First-principles data

## monoclinic TaZnCd2In3 (C2/m, No. 12)
DFT-PBEsol results
V/N: 21.2 Å3/atom

## rhombohedral ordered AlP0.5As0.5 (R-3m, No. 166)
GFN1-xTB (tight binding) results
V/N: 23.0 Å3/atom

## monoclinic C5H4N2O2 (P21/m, No. 11), uniaxially strained by -3% along [010]
PET-OMAD-S+D3(BJ) (machine-learned potential) results
V/N: 9.1 Å3/atom
measured: unstrained C5H4N2O2 (P21/m): volume 10.17 Å³/atom (293 K, diffraction)

## cubic Cu7Fe (Fm-3m, No. 225)
DFT-PBEsol results
remark: not the ground state
V/N: 11.4 Å3/atom

## HgPbSeTe (R3m)
PET-OMat-S (machine-learned potential) results
V/N: 38.4 Å3/atom

## cubic Be3HgTe4 (P-43m, No. 215)
hybrid DFT (HSE06) results
V/N: 25.3 Å3/atom

## orthorhombic Sc4N2Te3 (Pnma, No. 62)
DFT (r2SCAN) results
V/N: 22.7 Å3/atom

## ScAu3O6 (P-1)
AM05 results
V/N: 13.4 Å3/atom

## monoclinic ordered Mg0.5Zn0.25Hg0.25Se (Cm, No. 8)
MACE-MPA-0 (machine-learned potential) results
V/N: 27.2 Å3/atom

## orthorhombic SrN6 (Fddd, No. 70)
SCAN+rVV10 results
V/N: 14.5 Å3/atom

## rhombohedral AgCu5 (R32, No. 155)
OFR2 results
V/N: 12.3 Å3/atom

## orthorhombic CoAl2 (Fddd, No. 70)
DFT-PBEsol results
V/N: 13.5 Å3/atom

## monoclinic CaPb3Ge2O8 (C2, No. 5), uniaxially strained by +0.5% along [010]
r²SCAN+SOC results
V/N: 15.3 Å3/atom

## monoclinic C6H11Cl3O2 (P21/c, No. 14), under 1 GPa
optPBE-vdW results
V/N: 9.7 Å3/atom
measured: C6H11Cl3O2 (P21/c) at ambient pressure: volume 11.32 Å³/atom (223 K, diffraction)

## orthorhombic magnesium metastannate (Cmcm, No. 63)
DFT (r2SCAN) results
V/N: 10.8 Å3/atom

## rhombohedral ScInTe2 (R-3m, No. 166)
vdW-DF results
V/N: 34.0 Å3/atom

## Zr2NbSi2 (P4/mbm), -3.6% uniaxial strain along [110]
DFT (r2SCAN) results
V/N: 17.5 Å3/atom

## orthorhombic WNi2 (Cmcm, No. 63), under biaxial strain of -2% in the (001) plane
DFT (r2SCAN) results
V/N: 11.8 Å3/atom

## L12 Pt3Ga
DFT-PBEsol results
V/N: 14.7 Å3/atom
measured: Pt3Ga (P4/mbm): volume 14.76 Å³/atom (diffraction)

## tetragonal RaAgSF (P4/nmm, No. 129), uniaxially strained by +3% along [001]
DFT (r2SCAN) results
V/N: 22.6 Å3/atom

## orthorhombic LaZn2GaAl (Imm2, No. 44), under 8 GPa
DFT-PBEsol results
V/N: 17.6 Å3/atom

## orthorhombic Ce2FeGe4 (Amm2, No. 38)
DFT-PBEsol results
V/N: 19.4 Å3/atom

## orthorhombic Mn3Al5 (Cmmm, No. 65), under biaxial strain of +0.75% in the (001) plane
DFT-PBEsol results
V/N: 13.5 Å3/atom

## Al3BNP3 (Cm), -1% biaxial strain in the (010) plane
PET-MAD-S 1.6 (machine-learned potential) results
V/N: 15.4 Å3/atom